Computed values

## ordered Sn₀.₅Si₀.₅O₂ (space group I4₁md)
DFT-PBEsol results
average volume per atom: 10.0 Å^3/atom

## nickel monoaluminide (space group R-3m), (10-10) surface plane, 7.0 Å thick layer
DFT-PBE results
vacuum work function: 4.15 eV
measured: NiAl (CsCl structure (B2), Pm-3m): work function 4.81 eV ((110) face, photoemission low-energy cutoff)